Simulation summary

compound & space group & case & method & remark & result & experiment \\
\hline
trigonal Cd2CaSb2 & P-3m1 & - & DFT-PBEsol & - & heat of formation -0.45 eV atom⁻¹ & - \\
(100)-oriented orthorhombic InB2Sb3 surface & Imm2 & film thickness 3.9 Å & DFT-PBE & - & ionisation energy 4.77 eV & - \\
rhombohedral ordered In0.75Ga0.25As & R3m & substitutional Te on the As site (site 4 of 4), site fraction 1/16 & DFT (LDA) & doubtful: it includes the strain energy of another functional's geometry & ΔE_sub 0.32 eV & - \\
beta-bismuth monoiodide & C2/m & substitutional S on the I site (site 2 of 2), site fraction 1/12 & r2SCAN+D3(BJ) & - & cell parameter a 14.63 Å; lattice constant b 4.347 Å; c lattice constant 10.66 Å; ⟨d⟩ from the doped site to its 2 NNs 2.601 Å; relative change in volume per atom -2.674 % & - \\
LiYHfZr & P3m1 & Ta substituting for Hf, 25% Ta & DFT-PBE & - & density of states within about 0.4 eV of the Fermi energy 1.094 states/eV per atom & - \\
monoclinic ordered Ge0.1Si0.9 & Cm & - & DFT-r2SCAN & - & cell parameter a 6.686 Å; lattice constant b 3.860 Å; c lattice constant 15.91 Å & - \\
(100)-oriented B19 PtMo surface & - & film thickness 4.5 Å & DFT-PBE & - & surface energy γ 2.15 J/m^2 & - \\
monoclinic ordered GaTe0.5Se0.25S0.25 & Cm & - & r2SCAN+D3(BJ) & - & density ρ 5.027 g/cm^3; average nearest-neighbor distance 2.472 Å; cell parameter a 16.48 Å; lattice constant b 3.883 Å; c lattice constant 6.718 Å; conventional-cell β 97.71 ° & - \\
2H-MoS2 & P63/mmc & neutral S vacancy, under +1% of biaxial strain in the (0001) plane, 24-atom cell & DFT-HSE06 & - & theoretical max. energy gap near EF 0.570 eV; theoretical gap between the highest occupied and lowest unoccupied levels 0.570 eV & - \\
CoCu2S4 & Imma & - & DFT-r2SCAN & - & density of states within about 0.4 eV of the Fermi energy 0.607 states/eV per atom; excess enthalpy over a mechanical mixture of Fd-3m Co3S4 and Fd-3m Cu3S4 -85.97 meV per atom & - \\
InGaSeTe & C2 & - & MACE-MPA-0 (machine-learned potential) & - & lowest q = 0 optical phonon frequency ν_opt (minus sign if imaginary) 24.65 cm⁻¹ & - \\
Ru2CSi & P21 & - & DFT-PBE & - & density of states within about 0.2 eV of the Fermi energy 0.337 states/eV per atom & - \\
α-Si3N4 & P31c & neutral O interstitial, 28-atom cell & DFT (LDA) & - & theoretical max. energy gap near EF 3.761 eV; theoretical gap between the highest occupied and lowest unoccupied levels 3.761 eV & undoped Si3N4 (P31c): optical gap 5.6 eV (powder, diffuse reflectance edge) \\
monoclinic ordered GaP0.8Sb0.1As0.1 & Pm & - & SCAN & doubtful: it includes the strain energy of another functional's geometry & heat of formation -0.38 eV atom⁻¹ & - \\
orthorhombic calcium magnesium silicide & Pnma & - & PET-OMat-S (machine-learned potential) & - & heat of formation -0.43 eV atom⁻¹ & - \\
(001)-oriented monoclinic TaNSe surface & P2_1/c & film thickness 8.4 Å & PET-OMat-S (machine-learned potential) & - & surface energy γ 0.94 J/m^2 & - \\
orthorhombic TaCu3S2Te2 & Cmm2 & - & PBE0 & - & theoretical Eg 2.72 eV & - \\
Ge4Si & C2/m & - & HSE06@PBE & - & theoretical Eg 0.88 eV & Ge0.8Si0.2 (diamond, random alloy, Fd-3m): band gap 0.85 eV (300 K) \\
trigonal NbTi2HfN4 & P3m1 & substitutional Bi on the Ti site (site 1 of 2), site fraction 1/8 & SevenNet-l3i5 (machine-learned potential) & - & ΔE_sub 7.54 eV & - \\
(11-20)-oriented wurtzite aluminum phosphide surface & - & film thickness 3.9 Å & DFT-HSE06 & - & theoretical min. direct gap 3.221 eV & bulk AlP (zincblende, F-43m): smallest direct gap 3.62 eV (300 K, excitonic gap, photoluminescence) \\
MoTiS3Te & P3m1 & Sb substituting for S (site 1 of 3), 16.7% Sb & DFT-PBEsol & - & total spin moment per cell 0.196 Bohr magnetons; largest local spin magnetic moment μ_spin 0.167 Bohr magnetons & - \\
rhombohedral Al4AgNi2Ru & R-3m & neutral vacancy on the Ni sublattice, supercell size: 32 atoms & rSCAN & - & density of states within about 0.4 eV of the Fermi energy 0.303 states/eV per atom & - \\
orthorhombic CsCNS & Pnma & - & HSE06@PBE & - & theoretical max. energy gap near EF 5.529 eV; theoretical gap between the highest occupied and lowest unoccupied levels 5.529 eV & - \\
(11-20)-oriented trigonal Ga2NAs surface & P3m1 & film thickness 7.1 Å & PET-OMat-S (machine-learned potential) & - & surface energy γ 0.02 J/m^2 & - \\